First-principles data

NiCs2F6 in No. 225 by r2SCAN+U → density 4.14 g/cm³, energy above competing phases -108 meV/atom
K3AuS in Pm-3m by r2SCAN meta-GGA → formation energy -0.7 eV/atom
AgTaO3 in R-3c, temperature: 300 by Boltzmann equation in PET-MAD, on a structure that the potential relaxed and DFT didn't → share of the lattice thermal conductivity that is tunnelling between modes at 300 K by the Boltzmann equation in a learned potential 10 %, share of the heat-carrying phonons' scattering that is by four-phonon collisions at 300 K by the Boltzmann equation in a learned potential 13 %, free path beyond which half of the heat is carried at 300 K by the Boltzmann equation in a learned potential 7.5 nm
PtZrSb in No. 216 by r2SCAN meta-GGA → magnetic moment 0.0 μB/atom
ScNaSe2 in No. 156 by HSE06 hybrid DFT → calculated least direct gap 3.16 eV
LaMg4Cu in P-62m by r2SCAN meta-GGA → density 3.56 g/cm³, energy above competing phases 11 meV/atom, cohesive energy 2.57 eV/atom, states at Fermi level 0.63 per eV per atom
AlBeIrLi in No. 216, element: Be by PBEsol, harmonic → root-mean-square displacement of Be along one axis at 298 K by PBEsol 0.106 Å
ordered BaAlGe0.5Si0.5 in No. 44 by r2SCAN+rVV10 → density 4.27 g/cm³, energy above competing phases 1 meV/atom, cohesive energy 4.00 eV/atom, states at Fermi level 0.47 per eV per atom
Li2Se in No. 129 by r2SCAN meta-GGA → formation energy -1.4 eV/atom [measured: Li2Se (Fm-3m): formation enthalpy = -442.3 kJ/mol (calorimetry)]
CsHfO5H5 in No. 2 by r2SCAN meta-GGA → density 4.46 g/cm³, energy above competing phases 39 meV/atom, cohesive energy 4.58 eV/atom
PtLi2H6 in No. 225 by r2SCAN+rVV10 → magnetic moment 0.0 μB/atom
Sn3AuBa in No. 107 by r2SCAN meta-GGA → formation energy -0.6 eV/atom
Pb2GeF8 in No. 12 by r2SCAN meta-GGA → electronic permittivity 2.67, lowest optical vibration at Γ 59 cm⁻¹, highest vibration at Γ, with the longitudinal shift 687 cm⁻¹
Ba4Bi2O in I4mm by HSE06 hybrid DFT → calculated band gap 1.1 eV
ZrTi3As2 in I4/mmm by r2SCAN meta-GGA → density 6.32 g/cm³, cohesive energy 5.24 eV/atom, states at Fermi level 0.592 per eV per atom
PbSr3S4 in No. 123 by r2SCAN meta-GGA → holes' distance to the next band at their edge 1.33 eV, electrons' least distance to the next band, among the states near their edge 1.07 eV, holes' least distance to the next band, among the states near their edge 1.24 eV, distance from the electrons' edge to the other spin's 0.00 eV, distance from the holes' edge to the other spin's 0.00 eV, mean mass of the heavier carrier 0.28 mₑ